Computed values

Within DFT-r2SCAN, orthorhombic Fe2BiSbO8 [Immm, No. 71] (under uniaxial strain of +2.4% in the [100] direction, other dimensions fixed) is found to have a maximum local spin moment of 4.062 μ_B, an E_strain of 7.852 meV per atom and an applied uniaxial stress (σ > 0 for tension) of 8.848 GPa.
Within vdW-DF3-opt2, rhombohedral lanthanum aluminum gallium oxide (La2AlGaO6) [R-3, No. 148] is found to have an atomic volume of 11.4 Å³/atom.
Within r²SCAN+SOC, tetragonal barium indium oxide (Ba3In2O6) [I4/mmm, No. 139] ([110], [001] shear strain component = +3%) is found to have a calculated minimum vertical band gap of 1.974 eV.
Within Tersoff (force field), zincblende SiGe (+0.5% isotropic strain within the (111) plane) is found to have an E_strain of 0.662 meV per atom and a mean in-plane normal stress in the tension-positive convention of 0.990 GPa.
hexagonal BaSrPH [P63mc, No. 186] was studied in rev-vdW-DF2, where its atomic volume equals 29.0 Å³/atom.
Within HISS, orthorhombic HgZn2SeTe2 [Imm2, No. 44] is found to have a calculated E_gap of 1.45 eV.
Within DFT-PBEsol, orthorhombic Ag2GeTe2S [Cmc21, No. 36] is found to have a bulk modulus B0 of 51 GPa.
Within DFT-HSE06, monoclinic calcium strontium tungsten oxide (Ca2SrWO6) [C2/m, No. 12] is found to have a ΔHf of -2.75 eV atom⁻¹.
Within DFT-r2SCAN, In5N2AsSb2 [R3m] (remark: without LO-TO splitting) is found to have a highest optical phonon frequency at Γ of 509 cm-1.
hexagonal vanadium sulfide (VS2) [P63/mmc, No. 194] (using the NbS2 cell parameters) was studied in revTPSS, where its magnetization M equals 0.31 μB/atom.
hexagonal Ta4ZnC2P [P-6m2, No. 187] was studied in DFT-PBEsol, where its frequency of the lowest Γ-point optical mode (negative values denote imaginary frequencies) equals 76.79 cm-1, its basal-plane resistivity due to electron-phonon scattering at 300 K equals 29.12 micro-ohm cm, its phonon-limited resistivity along the c axis at 300 K equals 31.67 micro-ohm cm, its EPC constant λ equals 0.387 and its electronic mean free path ℓ at 300 K equals 6.915 nm.
Within DFT-HSE06, tetragonal scandium hafnium zirconium nitride (ScHfZr2N) [P4/mmm, No. 123] is found to have a density of electronic states g(E) within roughly 0.2 eV on either side of the Fermi level of 0.712 states/eV per atom.
Within DFT-PBEsol, KGaSe2 [C2/c] is found to have an atomic volume of 29.2 Å³/atom.
Cu3Au-type Pt3Mg was studied in DFT (LDA), where its atomic volume equals 14.6 Å³/atom. When Pt3Mg (P4/mmm) is measured, the volume is 14.00 Å³/atom (diffraction).
cubic magnesium mercury sulfide (MgHg3S4) [P-43m, No. 215] was studied in PET-MAD-S 1.6 (machine-learned potential), where its Hill shear modulus equals 14.06 GPa, its isotropic Young's modulus in the Voigt–Reuss–Hill (VRH) scheme equals 38.85 GPa, its stiffness matrix element C11 equals 64.57 GPa, its stiffness matrix element C12 equals 50.01 GPa, its stiffness matrix element C44 equals 21.80 GPa and its polycrystalline Poisson's ratio ν (Hill average) equals 0.382.
Within PET-OMAD-S (machine-learned potential), tetragonal Pb4SbSe2Br [I4/mmm, No. 139] is found to have an atomic volume of 30.2 Å³/atom.
Within DFT-r2SCAN, tetragonal Mg-Cd compound MgCd3 [I4/mmm, No. 139] (using the MgAg3 cell parameters) is found to have an in-plane ρ0 × λ (⊥ c) of 8.608 10⁻¹⁶ Ω m² and a ρ0λ along c of 8.931 10⁻¹⁶ Ω m².
tetragonal Ru-Ni-Rh compound RuNiRh [I4mm, No. 107] was studied in DFT-r2SCAN, where its basal-plane resistivity due to electron-phonon scattering at 300 K equals 10.72 micro-ohm cm, its phonon-limited resistivity along the c axis at 300 K equals 12.99 micro-ohm cm, its EPC constant λ equals 0.445 and its electronic mean free path ℓ at 300 K equals 4.938 nm.
monoclinic ScSbO4 [P21/c, No. 14] was studied in DFT-r2SCAN, where its calculated minimum vertical band gap equals 2.996 eV.
Within optB88-vdW, monoclinic PdPtGe2S4Se2 [Cm, No. 8] is found to have a ΔHf of -0.41 eV atom⁻¹.
monoclinic silver fluoride (AgF2) [P21/c, No. 14] (+1% isotropic strain within the (001) plane) was studied in DFT-HSE06, where its calculated E_gap equals 0.00 eV. As measured, unstrained AgF2 (alpha-AgF2, Pbca) has a band gap of 2.2 eV (ceramic, spectroscopic ellipsometry).
tetragonal lithium aluminum iodide (LiAlI4) [I-4, No. 82] was studied in DFT-r2SCAN (remark: without LO-TO splitting), where its highest optical phonon frequency at Γ equals 335 cm-1.
Within DFT-r2SCAN, trigonal In2AlNSb2 [P3m1, No. 156] (at 6 gigapascals) is found to have an atomic volume of 23.8 Å³/atom.
Within OFR2, hcp Au [P63/mmc] (+1% uniaxial strain along [11-20], other dimensions held) (remark: doubtful: the k-mesh, or the interpolation on it, may be too coarse) is found to have an E_strain of 1.260 meV per atom and an applied uniaxial stress (σ > 0 for tension) of 2.324 GPa.
monoclinic Cd5ZnSeS3Te2 [Cm, No. 8] ((010)-plane biaxial strain: -3%, cell clamped out of plane) was studied in DFT-HSE06, where its average nearest-neighbour interatomic distance equals 2.499 Å, its shortest bond length from Cd to its first coordination sphere equals 2.496 Å and its maximum distance from Cd to its first-shell neighbors equals 2.780 Å.
monoclinic Ge2TeSe4S2 [C2, No. 5] was studied in r²SCAN+rVV10, where its shortest bond length from Se to its first coordination sphere equals 2.553 Å and its maximum distance from Se to its first-shell neighbors equals 2.780 Å.
Within DFT-HSE06, tetragonal Hf-Ir-Au compound Hf4IrAu [P4/mmm, No. 123] (+1% axial strain in the [001] direction) is found to have a frequency of the lowest Γ-point optical mode (negative values denote imaginary frequencies) of 63.48 cm-1.
rhombohedral magnesium lutetium tin oxide (MgLu2SnO6) [R-3, No. 148] was studied in DFT-HSE06, where its calculated E_gap equals 5.49 eV.
monoclinic InGaSeS [Pm, No. 6] was studied in DFT-r2SCAN, where its me* equals 0.40 m_e.
hexagonal Cu-Al compound Cu3Al [P63/mmc, No. 194] was studied in EAM (force field), where its atomic volume equals 11.6 Å³/atom.
orthorhombic Ga2PSb [Pmc21, No. 26] was studied in PET-OMat-S (machine-learned potential), where its atomic volume equals 25.2 Å³/atom.
rhombohedral Au-Ag-Zn compound Au2AgZn4 [R-3m, No. 166] was studied in DFT (LDA) (remark: doubtful: it includes the strain energy of another functional's geometry), where its ΔHf equals -0.08 eV atom⁻¹.